{"compound": "Nb3TeIBr3Cl3", "space_group": "No. 8", "method": "r²SCAN, static, by perturbation theory", "maximum static SHG coefficient for parallel polarizations [pm/V]": 307.09, "powder-averaged static SHG coefficient [pm/V]": 129.19}
{"compound": "GaGe2Si4As", "space_group": "No. 25", "system": "temperature: 300", "method": "Boltzmann equation in PET-MAD, on a structure that the potential relaxed and DFT didn't", "relative weight of the Wigner coherence term in κ_lat at 300 K (BTE with an ML interatomic potential) [%]": 0.24, "relative weight of the four-phonon channel in the scattering of phonons that carry heat, from MLIP-based Boltzmann transport at 300 K [%]": 6.7, "phonon MFP at 50% of cumulative κL at 300 K from the Boltzmann transport equation with an MLIP [nm]": 295.1, "lattice contribution to the a-axis thermal conductivity at 300 K (MLFF + BTE) [W/(m·K)]": 56.53, "κL along b at 300 K (BTE, MLIP) [W/(m·K)]": 51.56, "κph ∥ c (300 K, BTE, ML potential) [W/(m·K)]": 41.88}
{"compound": "BaRh2Ir2Si4", "space_group": "No. 12", "system": "gap: HSE06", "method": "Meep, on r²SCAN", "mask's best-focus shift between two pitches [nm]": 6.0, "dense-line contrast of the mask [%]": 98.1}
{"compound": "Al4Si", "space_group": "I4/m", "method": "r2SCAN", "signed spin polarisation of the current (majority +, minority −) [%]": 0.00, "lowest Drude plasma frequency in any crystal direction [eV]": 11.30, "maximum directional plasma frequency ωp,max [eV]": 11.39, "resistivity–MFP product [10⁻¹⁶ Ω m²]": 5.5, "resistivity–mean free path product along the most favorable axis [10⁻¹⁶ Ω m²]": 5.5, "ρλ along the worst axis [10⁻¹⁶ Ω m²]": 5.5}
{"compound": "Mo8O15N", "space_group": "No. 1", "method": "r2SCAN", "resistivity–MFP product [10⁻¹⁶ Ω m²]": 27.3, "resistivity–mean free path product along the most favorable axis [10⁻¹⁶ Ω m²]": 21.8, "ρλ along the worst axis [10⁻¹⁶ Ω m²]": 35.4, "signed spin polarisation of the current (majority +, minority −) [%]": 0.00}
{"compound": "BaMoO4", "space_group": "P21/c", "system": "temperature: 300, grain: 10", "method": "Boltzmann equation in r²SCAN+U", "average lattice thermal conductivity at 300 K from the Boltzmann transport equation with r2SCAN+U [W/(m·K)]": 1.01, "r2SCAN+U BTE phonon thermal conductivity κph in the direction of poorest heat conduction at 300 K [W/(m·K)]": 0.78, "r2SCAN+U Boltzmann-transport phonon thermal conductivity anisotropy factor (highest/lowest direction) at T = 300 K": 1.70, "mean phonon Γ/ω at 300 K (r2SCAN+U BTE) [%]": 5.16, "off-diagonal share of the phonon thermal conductivity at 300 K in an r2SCAN+U BTE calculation [%]": 37.48, "direction-averaged κL for 10 nm grains at 300 K from the r²SCAN+U phonon BTE [W/(m·K)]": 0.70}
{"compound": "NdBiTeO6", "space_group": "P212121", "method": "r2SCAN", "volume [A^3/atom]": 14}
{"compound": "CaZnO2", "space_group": "No. 156", "method": "TASK", "computed Eg^dir − Eg (TASK) [eV]": 0.00}
{"compound": "HgZn3Sb8", "space_group": "No. 4", "method": "HSE06", "computed direct band gap [eV]": 0.99}
{"compound": "NaI (sodium iodide)", "space_group": "No. 194", "method": "r2SCAN", "computed E_gap [eV]": 4.2, "lab value": "NaI (Fm-3m): band gap = 5.9 eV (300 K, Tl-activated scintillator)"}
{"compound": "InGa2AlBi2Sb2", "space_group": "Pmm2", "system": "(100) surface", "method": "r2SCAN", "E_surf [J m⁻²]": 0.5}
{"compound": "zircon-type ScVO4", "space_group": "I41/amd", "method": "HSE06", "computed direct band gap [eV]": 4.17, "lab value": "optical gap = 3.49 eV (77 K, lowest band of the luminescence excitation spectrum)"}
{"compound": "FeAlBP3O12", "space_group": "P-6", "method": "r²SCAN+U", "magnetic moment [μ_B/atom]": 0.0}
{"compound": "LaPaO4", "space_group": "No. 166", "method": "DD-r²SCANH with spin-orbit coupling", "DD-r2SCANH minimum direct gap minus fundamental gap [eV]": 0.21}
{"compound": "MgGaSbSe", "space_group": "No. 25", "method": "r²SCAN+rVV10", "shear elastic modulus [GPa]": 23, "E [GPa]": 61}
{"compound": "SiS2F12", "space_group": "No. 147", "method": "BSE on r²SCAN", "S K-edge XLD [Mb]": 2.20, "Bethe-Salpeter exciton binding energy Eb of the first S 1s absorption peak [eV]": 7.3}